crystal & symmetry & case & functional & remark & result & experimental value \\
\hline
trigonal H$_{2}$Ca$_{2}$O$_{3}$ & P$\bar{3}$m1 & +0.8% uniaxial strain along [11-20] & GLLB-SC & - & theoretical smallest direct gap 7.649 eV & - \\
tetragonal Pb$_{4}$Bi$_{2}$O & I4/mmm & - & DFT-PBEsol & - & volume 29 Å³ per atom & - \\
rhombohedral HgIn$_{4}$Sb$_{4}$Se & R3m & +0.8% uniaxial strain along [11-20] & DFT-PBEsol & - & volume 34 Å³ per atom & - \\
trigonal PdNi$_{7}$Ge$_{4}$ & P$\bar{3}$m1 & - & MACE-MPA-0 (machine-learned potential) & - & energy of formation -0.3 eV per atom & - \\
triclinic Cd$_{4}$Sn$_{4}$PNAs$_{6}$ & P1 & on the lattice of Zn4Sn4PNAs6 & DFT-PBEsol & doubtful: the result may have an error that comes from the set-up or the analysis & mean distance from the Cd site to its first shell of neighbours 2.478 Å & - \\
KMgBi & P4/nmm & - & DFT-PBEsol & - & energy of formation -0.5 eV per atom & - \\
trigonal TiW$_{2}$S$_{2}$Se$_{4}$ & P3m1 & - & r2SCAN+D3(BJ) & - & reflectance at 589 nm 34.01 %; refractive index at 589 nm 3.683; extinction coefficient at 589 nm 0.627; refractive index at 193 nm 1.647; extinction coefficient at 193 nm 2.224 & - \\
orthorhombic Ag$_{2}$Ge$_{4}$O$_{9}$ & Pca2$_{1}$ & - & DFT-r2SCAN & without LO-TO splitting & top optical phonon 887 cm⁻¹ & - \\
tetragonal PbGe$_{4}$SiN$_{8}$ & I$\bar{4}$ & +1.6% uniaxial strain along [001] & DFT-r2SCAN & - & volume 12 Å³ per atom & - \\
orthorhombic Ba$_{3}$Sr$_{5}$Mg & Imm2 & +0.75% biaxial strain in the (010) plane & DFT-PBEsol & - & volume 50 Å³ per atom & - \\
monoclinic Mg$_{2}$ScWO$_{6}$ & C2/m & - & AM05 & doubtful: a missing or small moment may come from starting with too little spin, or none & density of states within about 0.2 eV of the Fermi level 0.426 states/eV per atom & - \\
RbFeCl3 & Pm-3m & -1.5% uniaxial strain along [001] & DFT-r2SCAN & - & largest spin moment on one atom 3.517 μB & unstrained RbFeCl3 (P63/mmc): ordered moment = 2 μB (for Fe, 1.6 K, neutron powder diffraction) \\
orthorhombic VNO$_{2}$F$_{6}$ & Cmmm & at 1 GPa & r2SCAN+D3(BJ) & - & volume 12 Å³ per atom & - \\
orthorhombic HfO$_{3}$ & Cmcm & - & DFT (LDA) & - & volume 11 Å³ per atom & - \\
hexagonal Sn$_{2}$Se & P6$_{3}$/mmc & - & HSEsol & - & volume 25 Å³ per atom & - \\
L21 Ni$_{2}$MnGa & - & - & DFT-r2SCAN & - & lattice constant a 5.770 Å; density 8.368 g/cm³; mean distance to the nearest neighbour 2.499 Å & a = 5.827 Å (L21, 293 K, X-ray diffraction), density = 8.22 g/cm³ (L2_1, single crystal, X-ray density from cell with a = 5.805 A, X-ray diffraction) \\